Simulation summary

We ran HSE06 on cubic Fr2KYI6 [Fm-3m] and found that its calculated smallest direct gap is 4.339 eV. We ran PBEsol on orthorhombic Sr2Zn3O5 [Immm] and found that its electron effective mass is 0.28 electron masses. When theta-alumina ((001) biaxial strain, ε∥ = +2%, ε⊥ = 0) is calculated with PET-MAD-S 1.6 (machine-learned potential), the energy relative to the unstrained cell is 10.49 meV/atom and the mean in-plane stress, positive in tension is 8.614 GPa. We ran optB88-vdW on rhombohedral ZrTi2N3 [R32] and found that its density of states within about 0.4 eV of the Fermi level is 0.370 states/eV per atom. We ran r2SCAN on rhombohedral InGa2BP4 [R3m] and found that its calculated band gap is 0.3 eV. When monoclinic Al2Se2S [Cm] is calculated with r2SCAN+D3(BJ), the volume is 22 Å³ per atom. When monoclinic CaInAlCl4F2 [C2] is calculated with HISS, the highest zone-centre vibration of the computed cell is 688.8 cm⁻¹ and the energy of mixing from CaInAlF6 and CaInAlCl6 in the P312 structure is -18.13 meV/atom. When orthorhombic K2OsO2BrCl3 [Fmm2] is calculated with r2SCAN, the formation energy is -1.4 eV per atom. When NiAg2 [I4/mmm] is calculated with EAM (force field), the volume is 15 Å³ per atom. When trigonal ordered ZnS0.5Se0.25Te0.25 [P3m1] is calculated with PET-OMat-S+D3(BJ) (machine-learned potential), the bulk modulus is 62 GPa. We ran PBEsol on Ni2Cl5F3 [Cm] (on the lattice of Pd2Cl5F3) (remark: doubtful) and found that its spin polarisation near the Fermi level is 43.37 %. When triclinic Na4H4TeS3 [P1] is calculated with r2SCAN, the bulk modulus is 22 GPa. When orthorhombic ordered In0.6Ga0.4P0.6As0.4 [Imm2] (+2% biaxial strain parallel to (001)) is calculated with GAM, the volume is 26 Å³ per atom. When tetragonal ordered Ge0.25Si0.75 [I-42d] (uniaxially strained by -3% along [100]) is calculated with HSE06 (remark: without LO-TO splitting), the highest zone-center phonon is 518 cm⁻¹. Experimentally, Ge0.25Si0.75 (diamond-type random alloy, Fd-3m) has a highest zone-centre phonon of 502 cm⁻¹ (film, 300 K, Raman scattering). When 1T-hafnium diselenide (uniaxially strained by +0.5% along [0001]) is calculated with r2SCAN+D3(BJ) (remark: without LO-TO splitting), the highest zone-center phonon is 223 cm⁻¹. We ran TM on trigonal In4NAs3 [P3m1] (at 3 gigapascals) and found that its density of states within about 0.2 eV of the Fermi level is 0.093 states/eV per atom.